Simulation summary

Formula, Symmetry, Case, Functional, Result, lab value
NaNbS2, P63/mmc, "uniaxially strained by -1.5% along [0001], zero transverse strain", r2SCAN, hole mass (harmonic mean over directions) 0.602 m_e, -
brucite MgH2O2, P-3m1, +1.2% shear strain between [11-20] and [1-100], PBE+D3(BJ), shear modulus (Hill average) 42.43 GPa; Young's modulus (Hill average) 101.8 GPa; energy relative to the unstrained cell 0.209 meV/atom; shear stress 0.706 GPa; Poisson's ratio (Hill average) 0.199, unstrained MgH2O2 (P-3m1): shear modulus = 35.8 GPa (Brillouin elastic constants)